Calculated properties

compound & symmetry & theory & average volume per atom [Å³/atom] & lab value \\
\hline
sulfur (S) & P2$_1$/c & MACE-MPA-0+D3(BJ) (machine-learned potential) & 26 & S (Fddd): volume = 25.78 Å³/atom (diffraction) \\
MgScSi$_6$ (magnesium scandium silicide) & P4/mmm & SOGGA11 & 17 & - \\